Simulation summary

1. Fe2MnPdNi4 (P4/mmm): DFT-HSE06 calculated band gap 0.00 eV
2. PtTe (No. 194): MGGAC calculated band gap 0.00 eV [observed: PtTe (R-3m): band gap = 0 eV (a metal, no gap)]
3. LaLi3Al2 (No. 191): HSE12s calculated band gap 0.00 eV
4. silicon carbide (No. 156), biaxial ε_∥ = +2%, (11-20) plane: r²SCAN50 calculated band gap 5.00 eV [observed: unstrained SiC (4H polytype, P63mc): band gap = 3.26 eV]
5. PbO (Fm-3m), on the lattice of BaO: PBE0 calculated band gap 1.22 eV [observed: unstrained PbO (litharge (α, tetragonal), P4/nmm): band gap = 1.9 eV]
6. Sr3ZnO4 (No. 38), cell parameters taken from Ba3ZnO4: evGW0@r²SCAN calculated band gap 3.09 eV
7. Nb2Hf2C3 (No. 160), cell parameters taken from Cr2Hf2C3: DFT-PBEsol calculated band gap 0.00 eV
8. Li2SiWO6 (No. 148), R-3 atomic arrangement with 100% mixed pairs: PBEsol0 calculated band gap 5.00 eV